Calculated properties

formula & space group & system & experimental value & theory & remark & result \\
\hline
NaAlAsH & P6$_3$mc & - & - & HSE06 & - & calculated band gap 2.8 eV \\
Bi3AsSe3Te3 & R3m & - & - & PET-MAD-S 1.6+D3(BJ) (machine-learned potential) & - & bulk modulus 35 GPa \\
TiRu$_3$C & Pm$\bar{3}$m & using the ZrRu$_3$C cell parameters & - & HSE06 & - & lowest optical phonon at the zone centre (negative if imaginary) 30.57 cm⁻¹ \\
LiScNiPb & F$\bar{4}$3m & - & - & PBEsol & - & volume 16 Å³ per atom \\
ordered Mg$_{0.5}$Hg$_{0.5}$S & P$\bar{4}$m2 & -2% [100] uniaxial strain & - & r2SCAN & - & energy relative to the unstrained cell 1.583 meV/atom; uniaxial stress, positive in tension -1.027 GPa \\
ordered InGaS$_{2.5}$Se$_{0.5}$ & C2 & -4.5% strain along [100], no Poisson relaxation & - & r2SCAN & without LO-TO splitting & highest zone-center phonon frequency 382 cm⁻¹ \\
chalcostibite CuSbS2 & Pnma & - & band gap 1.5 eV & r²SCAN+D3(BJ)-ATM & - & calculated band gap 1.0 eV \\
PdTe$_2$ & P$\bar{3}$m1 & - & - & PBEsol & without LO-TO splitting & highest zone-center phonon frequency 185 cm⁻¹ \\
RuPtP & F$\bar{4}$3m & - & - & LDA & - & elastic constant C44 60.87 GPa; Poisson's ratio (Hill average) 0.336; longitudinal speed of sound in a polycrystal 5.651 km/s; transverse speed of sound in a polycrystal 2.806 km/s; elastic Debye temperature 387.9 K \\
ScGeNO$_2$ & Imma & - & - & MACE-MPA-0 (machine-learned potential) & without LO-TO splitting & highest zone-center phonon frequency 707 cm⁻¹ \\
TaAgCo$_2$ & P4/mmm & - & - & rSCAN & - & formation energy 0.1 eV per atom \\
Hf$_3$FeAl$_4$ & P4/mmm & - & - & HSE06 & without LO-TO splitting & highest zone-center phonon frequency 426 cm⁻¹ \\
FeCo$_3$Mn$_4$ & Im$\bar{3}$m & - & - & MEAM (force field) & - & volume 11 Å³ per atom \\
IrB & P-6m2 & - & a = 2.815, c = 2.823 Å (WC type) & PBEsol & - & density 15.85 g/cm³; mean distance to the nearest neighbour 2.203 Å; lattice constant a 3.018 Å; lattice constant c 2.696 Å; shortest distance from Ir to another atom 2.203 Å \\
CsAlTe$_2$ & Ama2 & - & - & HSE06+BSE & - & binding energy of the lowest direct exciton 0.900 eV \\
CaLiBi & I4/mmm & - & - & PET-OMAD-S (machine-learned potential) & - & shear modulus (Hill average) 18.05 GPa; Young's modulus (Hill average) 45.41 GPa; elastic constant C11 58.15 GPa; elastic constant C12 27.11 GPa; elastic constant C13 12.20 GPa; elastic constant C33 62.38 GPa \\
LiScNiSi & F$\bar{4}$3m & - & - & BLYP & doubtful: the differences between the cells may be largely numerical noise or rounding; without LO-TO splitting & highest zone-center phonon frequency 412 cm⁻¹ \\
Ca$_3$As$_2$P & P$\bar{6}$2m & - & - & SevenNet-0 (machine-learned potential) & - & volume 26 Å³ per atom \\
YZrZn$_2$ & Amm2 & - & - & PBEsol & without LO-TO splitting & highest zone-center phonon frequency 216 cm⁻¹ \\
CsZnAs & P6$_3$/mmc & - & - & MS2 & - & volume 30 Å³ per atom \\
YScZnIn & F$\bar{4}$3m & - & - & PBEsol & without LO-TO splitting & highest zone-center phonon frequency 185 cm⁻¹ \\
SrSn$_4$Se$_5$ & Immm & - & - & PBEsol & - & formation energy -0.8 eV per atom \\
KRbNaBiF$_6$ & F$\bar{4}$3m & - & - & SevenNet-l3i5 (machine-learned potential) & - & formation energy -2.7 eV per atom \\
AgSc$_2$In & Pmmm & - & - & MACE-MPA-0 (machine-learned potential) & - & shear modulus (Hill average) 33.43 GPa; Young's modulus (Hill average) 85.57 GPa; Poisson's ratio (Hill average) 0.280; longitudinal speed of sound in a polycrystal 4.253 km/s; transverse speed of sound in a polycrystal 2.352 km/s; elastic Debye temperature 280.7 K \\
SrAgZnGa & Cm & - & - & r2SCAN & - & volume 24 Å³ per atom \\
SrZrBi$_2$O$_8$ & C2/m & - & - & HSE06 & without LO-TO splitting & highest zone-center phonon frequency 736 cm⁻¹ \\
Ti$_4$NiAl & I422 & - & - & r²SCAN+rVV10 & - & density of states within about 0.2 eV of the Fermi level 1.331 states/eV per atom \\
TaNi$_6$Ga & P$\bar{6}$m2 & - & - & LDA & doubtful: it includes the strain energy of another functional's geometry & formation energy -0.3 eV per atom \\
InGa$_2$Al$_3$Sb$_6$ & P3m1 & +1% (11$\bar{2}$0) biaxial strain & - & LDA & - & volume 29 Å³ per atom \\
Ge & I4/mmm & - & Ge (Fd-3m): volume 22.63 Å³/atom (diffraction) & MS1 & - & volume 24 Å³ per atom \\
Cs6Te2SeS & P3 & - & - & LDA+SOC & doubtful: it includes the strain energy of another functional's geometry & formation energy -1.1 eV per atom \\
Mo2Ag2Cu & I4mm & - & - & HSE06 & - & lowest optical phonon at the zone centre (negative if imaginary) 76.63 cm⁻¹ \\